DFT results

* BaMgO2 (P3121), (10-10) surface: r²SCAN ionization energy 3.29 eV
* La3BiO7(011) slab (Cmcm, no. 63): r2SCAN+rVV10 ionization energy 5.75 eV
* CdBe3S4(11-20) slab (R3m, no. 160): r²SCAN ionization energy 6.00 eV
* K2SiAs2(010) slab (Ibam, no. 72): r²SCAN ionization energy 2.66 eV
* SrZnF4(010) slab (Cmc21, no. 36): r2SCAN+rVV10 ionization energy 7.47 eV
* Ba2TiSnO6(211) slab (Fm-3m, no. 225): r²SCAN ionization energy 6.03 eV
* KSbP2S6 (P21), (10-1) surface: r²SCAN ionization energy 6.27 eV
* GeS(010) slab (Cmc21, no. 36): r2SCAN+rVV10 ionization energy 5.02 eV; vs expt.: GeS (orthorhombic (GeS-type, Pnma)): ionisation energy = 5.7 eV (photoemission)
* In3S4(111) slab (Fd-3m, no. 227): r²SCAN ionization energy 5.51 eV
* Cd2SnSiN4(010) slab (Pmn21, no. 31): r²SCAN ionization energy 4.70 eV
* SmIO5(11-2) slab (C2/c, no. 15): r2SCAN+rVV10 (remark: 4f levels left out) ionization energy 7.05 eV
* Ca3SnN3(3-2-12) slab (R-3, no. 148): r²SCAN ionization energy 3.10 eV